tetragonal Cu₂BiNaO₄ [#123] | r²SCAN+rVV10 | cell volume per atom 11.9 A^3/atom
monoclinic VCr₂S₄ [#12] | r2SCAN | ρ_calc 3.98 g/cm^3 | crystal binding energy relative to isolated atoms 4.49 eV/atom
SrZrN2 [R-3m] | HSE06 | calculated min. direct gap 1.72 eV | ρ_calc 5.95 g/cm^3 | formation energy ΔE_cp relative to the most competing phases 11 meV atom⁻¹
ScBeGe [I41md] | r2SCAN | E_form -0.63 eV/atom
GdHg2In5 [I4/mmm] | r2SCAN | magnetization M 0.00 μ_B/atom
rhombohedral PtLi₈O₆ [#148] | r²SCAN+rVV10 | ρ_calc 4.63 g/cm^3 | formation energy ΔE_cp relative to the most competing phases -7 meV atom⁻¹ | crystal binding energy relative to isolated atoms 4.23 eV/atom
orthorhombic PbGaNiY₅ [#69] | r2SCAN (remark: the magnetic order is undecided) | magnetization M 0.03 μ_B/atom
monoclinic TlAgN₂O₄ [#12] | r2SCAN | cell volume per atom 15.9 A^3/atom
Ba2MgRhSn2 [P4/nmm] | r2SCAN | compression modulus 34 GPa
hexagonal GaAuLa [#194], no spin | r2SCAN | E_form -0.88 eV/atom
Na6MnSe4 [P63mc] | r²SCAN+rVV10 | ρ_calc 3.15 g/cm^3 | formation energy ΔE_cp relative to the most competing phases -1 meV atom⁻¹ | crystal binding energy relative to isolated atoms 3.13 eV/atom
rhombohedral thallium monoselenide [#166] | r2SCAN | cell volume per atom 28.0 A^3/atom [expt.: TlSe (I4/mcm): volume 28.02 Å³/atom (diffraction)]
La2NiAlO6 [C2/m], double counting: following, kelvin: 600 | PBEsol+DMFT at 600 K | share of the density of states projected onto magnetic ions at the poorer edge of that gap 0.0 %
orthorhombic SnHgNb₄Ti₂ [#47] | r2SCAN | cell volume per atom 18.2 A^3/atom
RbLuS2 [P63/mmc] | r²SCAN+rVV10 | ρ_calc 5.20 g/cm^3 | crystal binding energy relative to isolated atoms 4.98 eV/atom
triclinic VMnLiO₄F [#2] | r²SCAN+U | E_form -2.43 eV/atom
cubic rubidium germanium bromide [#198] | r²SCAN+rVV10 | magnetization M 0.00 μ_B/atom
K2ThO3 [Immm] | PBE | magnetization M 0.00 μ_B/atom
hexagonal W₃V₂C₅ [#187] | r2SCAN | cell volume per atom 9.8 A^3/atom
rhombohedral (C₇H₁₃N)(CBr₄) [#160] | r²SCAN+D4 | magnetization M 0.00 μ_B/atom
KV8O20 [Pmm2] | r²SCAN+U (remark: the magnetic order is undecided) | magnetization M 0.03 μ_B/atom
CaEu2H6 [I4/mmm] | r²SCAN+rVV10 | ρ_calc 4.61 g/cm^3 | formation energy ΔE_cp relative to the most competing phases 41 meV atom⁻¹ | crystal binding energy relative to isolated atoms 3.00 eV/atom | DOS at E_F 0.46 per eV per atom
orthorhombic YLaGe₃ [#20] | r2SCAN | current spin polarisation (positive for majority spin) 0.0 %
cubic Rh₂NaH₆ [#225] | r2SCAN | ρ_calc 4.92 g/cm^3 | crystal binding energy relative to isolated atoms 2.99 eV/atom | DOS at E_F 0.259 per eV per atom
monoclinic CoNiBa₂O₆ [#12] | r²SCAN+U | ρ_calc 6.10 g/cm^3 | formation energy ΔE_cp relative to the most competing phases 1 meV atom⁻¹
monoclinic RuPr₂NaO₆ [#14] | HSE06 (remark: 4f levels left out) | calculated min. direct gap 2.86 eV
hexagonal WCdCl₆ [#187], no spin | r²SCAN+D4 | ρ_calc 3.03 g/cm^3
monoclinic Mn₆Y₂O₉ [#12] | r²SCAN+U | cell volume per atom 12.3 A^3/atom
tetragonal Fe₂LiCl₅ [#141] | r²SCAN+U+rVV10 | ρ_calc 2.54 g/cm^3 | formation energy ΔE_cp relative to the most competing phases 119 meV atom⁻¹
Mg3SbO6 [R3] | PBE | ρ_calc 4.31 g/cm^3 | formation energy ΔE_cp relative to the most competing phases 101 meV atom⁻¹ | crystal binding energy relative to isolated atoms 4.61 eV/atom | DOS at E_F 0.82 per eV per atom
PtTeI8 [P2] | HSE06 | calculated min. direct gap 1.50 eV
triclinic Mn₄Ag₅O₁₀ [#1] | r²SCAN+U | maximum atomic magnetic moment μ_max 3.28 μB | magnetic polarization J 0.65 T | ferromagnetic stabilization energy relative to the lowest competing magnetic order 23 meV per magnetic atom